Within DFT (LDA), magnesium ditelluride (MgTe2) (No. 58) is found to have a computed Eg^dir of 0.580 eV. TeAsCl (No. 186) was studied in DD-RSH-CAM, where its computed Eg^dir equals 1.832 eV. ordered Cd0.5Hg0.5Te (No. 122) was studied in HSEsol, where its computed Eg^dir equals 0.574 eV. Within WC, RbTl2NbSe4 (No. 121) is found to have a computed Eg^dir of 2.105 eV. InBN2 (No. 115) (+0.75% equibiaxial strain in (110)) was studied in DFT-r2SCAN, where its computed Eg^dir equals 1.021 eV. Within DFT-r2SCAN, aluminum(II) oxide (AlO) (No. 139) is found to have a computed Eg^dir of 3.566 eV. Within optB88-vdW, MgZn3O4 (Cmmm) (-2.4% uniaxial strain along [100]) is found to have a computed Eg^dir of 1.529 eV. In the lab, Mg0.25Zn0.75O (alloy, wurtzite, P63mc) shows a band gap of 3.8 eV (film, 300 K, optical absorption). Hf2TeSe4S2 (No. 5) was studied in DD-r2SCANH, where its computed Eg^dir equals 2.345 eV. In5GaP5As (No. 156) (+2% equibiaxial strain in (11-20)) was studied in DFT-HSE06, where its computed Eg^dir equals 0.651 eV. Within vdW-DF, Sr2AuAs (Fm-3m) (on the lattice of Ca2AuAs) is found to have a computed Eg^dir of 0.936 eV. Within DD-RSH-CAM, CaThBr6 (No. 12) is found to have a computed Eg^dir of 6.322 eV. SrClI (No. 129) (with the lattice vectors of SrBrI) was studied in DFT-r2SCAN, where its computed Eg^dir equals 4.494 eV. NaGaAs (C2/m) (at 3 GPa) was studied in DFT-HSE06, where its computed Eg^dir equals 1.196 eV. Cu2HgSiSTe2Se (No. 8) was studied in DFT-HSE06, where its computed Eg^dir equals 1.125 eV. wurtzite-derived Zn2PN3 ([100] axis strained uniaxially by -1%) was studied in DD-RSH-CAM, where its computed Eg^dir equals 5.803 eV. BiN2F5 (No. 71) (+1.2% [010]/[100] shear strain) was studied in GW (G0W0 from HSE06), where its computed Eg^dir equals 7.148 eV. Sc2SnSiO7 (No. 8) (with the lattice vectors of Sc2SnGeO7) was studied in RS-DDH, where its computed Eg^dir equals 6.794 eV. MgCd3Zn3S7 (No. 160) was studied in DFT-HSE06, where its computed Eg^dir equals 2.593 eV. ScIn2N3 (No. 164) (-0.75% equibiaxial strain in (0001)) was studied in DFT-HSE06, where its computed Eg^dir equals 2.260 eV. Within B3PW91, alpha-plumbous oxide (No. 129) (+3% equibiaxial strain in (110)) is found to have a computed Eg^dir of 3.423 eV. Experimentally, unstrained PbO (P4/nmm) has a smallest direct gap of 2.84 eV (300 K, optical absorption). Within TASK, MgSbS2Br (C2/m) is found to have a computed Eg^dir of 2.641 eV. Within DFT-HSE06, HfSnO4 (C2/c) (-0.75% biaxial strain in the (100) plane) is found to have a computed Eg^dir of 5.158 eV. 3R-indium zinc sulfide (biaxially strained by +1.5% in the (0001) plane, cell otherwise fixed) was studied in HSE06+D3, where its computed Eg^dir equals 1.178 eV. In experiments on ZnIn2S4 (R3m), the optical gap is 2.99 eV (from a fit that assumes a direct allowed transition, at 91 K, by optical absorption, on a single crystal). scheelite-type zirconium orthogermanate (biaxially strained by +1.6% in the (100) plane, cell otherwise fixed) was studied in DFT-PBEsol, where its computed Eg^dir equals 3.871 eV.